DFT results

sX-LDA gives substitutional aluminum on the gallium site (Al_Ga) in Ga2 Te5 [I4/m, no. 87] (substituted fraction x = 1/16) a computed maximum gap around the Fermi energy of 1.330 eV and a computed energy gap between occupied and unoccupied states of 1.330 eV. As measured, Ga2 Te5 (I4/m) has a smallest direct gap of 1.36 eV (film, optical absorption corrected for scattering). HSE06 gives Ge5 Nb4 Pt5 [P1, no. 1] a computed maximum gap around the Fermi energy of 1.384 eV and a computed energy gap between occupied and unoccupied states of 1.384 eV. HSE06 gives Cd6 Hg1 Se7 [R3m, no. 160] a computed maximum gap around the Fermi energy of 1.023 eV and a computed energy gap between occupied and unoccupied states of 1.023 eV. vdW-DF predicts that substitutional aluminum on the zinc site (Al_Zn) (site 3 of 4) in Mg1 O3 Zn2 [Amm2, no. 38] (substituted fraction x = 1/8) has a computed maximum gap around the Fermi energy of 1.566 eV and a computed energy gap between occupied and unoccupied states of 0.000 eV. In experiments on Mg1 O3 Zn2 (alloy, P63mc), the band gap is 3.99 eV (film, optical transmission). DD-PBE0 predicts that Hf4 S10 Zr1 [P-3m1, no. 164] has a computed maximum gap around the Fermi energy of 1.662 eV and a computed energy gap between occupied and unoccupied states of 1.662 eV. PBEsol predicts that substitutional platinum on the palladium site (Pt_Pd) in Bi2 O6 Pd1 Sr1 [R3, no. 146] (substituted fraction x = 1/4) has a computed maximum gap around the Fermi energy of 0.828 eV and a computed energy gap between occupied and unoccupied states of 0.828 eV. AK13 gives Fe substituting for Al in ScAlO3 perovskite [Pnma] (1 in 8) a computed maximum gap around the Fermi energy of 1.686 eV and a computed energy gap between occupied and unoccupied states of 1.686 eV. HSE06 predicts that substitutional antimony on the silicon site (Sb_Si) in Ge1 Hf1 N4 Si1 [I212121, no. 24] (substituted fraction x = 1/4) has a computed maximum gap around the Fermi energy of 1.877 eV and a computed energy gap between occupied and unoccupied states of 0.000 eV. PBEsol gives substitutional yttrium on the niobium site (Y_Nb) in rhombohedral perovskite KNbO3 (substituted fraction x = 1/7) a computed maximum gap around the Fermi energy of 2.314 eV and a computed energy gap between occupied and unoccupied states of 0.000 eV. DD-RSH-CAM gives Sb substituting for Ge (site 2 of 3) in TiGe3O8 [Pmmm] (1 in 9) (remark: doubtful) a computed maximum gap around the Fermi energy of 3.521 eV, a net spin magnetic moment per cell of 0.000 Bohr magnetons and a highest spin moment of any atom of 0.000 Bohr magnetons. PBEsol gives I substituting for Te (site 1 of 2) in MgCu2SiSTe3 [Cm] (1 in 12) (remark: doubtful) a computed maximum gap around the Fermi energy of 0.402 eV. B3LYP gives a neutral gallium vacancy (V_Ga) (next to 2 P and 2 Sb) in Ga2 In1 P2 Sb1 [Cm, no. 8] (36-atom simulation cell) a computed maximum gap around the Fermi energy of 0.343 eV, a net spin magnetic moment per cell of 1 Bohr magnetons and a highest spin moment of any atom of 0.218 Bohr magnetons. LDA gives YSc5InN7 [Cm] a computed maximum gap around the Fermi energy of 0.483 eV and a computed energy gap between occupied and unoccupied states of 0.483 eV. HSE06 predicts that C substituting for N (site 3 of 7) in ScGa3Al3N7 [Cm] (1 in 21) has a computed maximum gap around the Fermi energy of 2.078 eV, a computed energy gap between occupied and unoccupied states of 1.553 eV, a net spin magnetic moment per cell of 1 Bohr magnetons and a highest spin moment of any atom of 0.459 Bohr magnetons. CAM-B3LYP predicts that Pb2AlTaO6 [Fm-3m] has a computed maximum gap around the Fermi energy of 6.664 eV and a computed energy gap between occupied and unoccupied states of 6.664 eV. sX-LDA gives a neutral Sb-on-Al antisite (site 2 of 2) in GaAl4As3Sb2 [I-4m2] (30-atom cell) a computed maximum gap around the Fermi energy of 0.413 eV and a computed energy gap between occupied and unoccupied states of 0.308 eV. HSE12 predicts that a neutral copper interstitial (Cu_i) in Be1 Se2 Zn1 [Cm, no. 8] (32-atom simulation cell) has a computed maximum gap around the Fermi energy of 2.488 eV, a computed energy gap between occupied and unoccupied states of 0.477 eV, a net spin magnetic moment per cell of 1 Bohr magnetons and a highest spin moment of any atom of 0.139 Bohr magnetons. HSE06 gives a neutral La vacancy (site 1 of 2) in La2Cd2PSbO2 [P4mm] (32-atom cell) a computed maximum gap around the Fermi energy of 1.603 eV and a computed energy gap between occupied and unoccupied states of 0.000 eV. HSE06 predicts that Cl2 Cr1 O2 Tl1 [Pmm2, no. 25] has a computed maximum gap around the Fermi energy of 2.598 eV, a computed energy gap between occupied and unoccupied states of 2.598 eV and a highest spin moment of any atom of 2.923 Bohr magnetons. HSE06 gives a neutral nitrogen vacancy (V_N) (next to 6 In) in In1 N2 Sc1 [Pmmm, no. 47] (24-atom simulation cell) a computed maximum gap around the Fermi energy of 0.733 eV and a computed energy gap between occupied and unoccupied states of 0.000 eV. HSE06 predicts that substitutional arsenic on the phosphorus site (As_P) in wurtzite-derived Mg2PN3 (8.33% As substitution) has a computed maximum gap around the Fermi energy of 4.965 eV and a computed energy gap between occupied and unoccupied states of 4.965 eV. Experiment gives undoped Mg2PN3 (Cmc21) a band gap of 5.0 eV (powder, diffuse reflectance). LDA gives C4 Cs1 K1 N4 Ni1 [C2/c, no. 15] a computed maximum gap around the Fermi energy of 3.078 eV and a computed energy gap between occupied and unoccupied states of 3.078 eV. HSE06 predicts that Co1 O2 Se2 Sr2 Zn1 [Cm, no. 8] has a computed maximum gap around the Fermi energy of 3.040 eV, a computed energy gap between occupied and unoccupied states of 3.040 eV and a highest spin moment of any atom of 2.421 Bohr magnetons. CAM-B3LYP gives At6 V1 Zr1 [P-31m, no. 162] a computed maximum gap around the Fermi energy of 4.324 eV, a computed energy gap between occupied and unoccupied states of 4.324 eV and a highest spin moment of any atom of 2.637 Bohr magnetons. LDA gives Cd4 Se1 Te3 [Pc, no. 7] a computed maximum gap around the Fermi energy of 0.320 eV and a computed energy gap between occupied and unoccupied states of 0.320 eV. DD-r2SCANH predicts that Ge3 Mg2 O8 [P63mc, no. 186] has a computed maximum gap around the Fermi energy of 6.455 eV and a computed energy gap between occupied and unoccupied states of 6.455 eV. HSE06 predicts that substitutional germanium on the aluminum site (Ge_Al) (site 1 of 2) in Al1 As3 Ga2 [R3, no. 146] (substituted fraction x = 1/8) has a computed maximum gap around the Fermi energy of 1.324 eV and a computed energy gap between occupied and unoccupied states of 0.000 eV. PBE0 gives substitutional antimony on the selenium site (Sb_Se) in Mg1 S1 Se2 Zn2 [I-4m2, no. 119] (substituted fraction x = 1/10) a computed maximum gap around the Fermi energy of 1.957 eV, a computed energy gap between occupied and unoccupied states of 1.957 eV, a net spin magnetic moment per cell of 1 Bohr magnetons and a highest spin moment of any atom of 0.306 Bohr magnetons. HSE06 predicts that a neutral aluminum-on-indium antisite (Al_In) (site 3 of 3) in Al1 In5 P6 [Pmm2, no. 25] (24-atom simulation cell) has a computed maximum gap around the Fermi energy of 1.768 eV and a computed energy gap between occupied and unoccupied states of 1.768 eV. HSE06 gives substitutional manganese on the tellurium site (Mn_Te) (4-fold site) in O9 Te4 [R-3, no. 148] (substituted fraction x = 1/8) a computed maximum gap around the Fermi energy of 2.922 eV, a computed energy gap between occupied and unoccupied states of 2.922 eV, a net spin magnetic moment per cell of 3 Bohr magnetons and a highest spin moment of any atom of 2.937 Bohr magnetons. HSE06 predicts that Al1 In2 N7 Sc4 [C2/m, no. 12] has a computed maximum gap around the Fermi energy of 2.042 eV and a computed energy gap between occupied and unoccupied states of 2.042 eV. mBJ predicts that S1 Te5 Zn6 [Pm, no. 6] has a computed maximum gap around the Fermi energy of 1.977 eV and a computed energy gap between occupied and unoccupied states of 1.977 eV.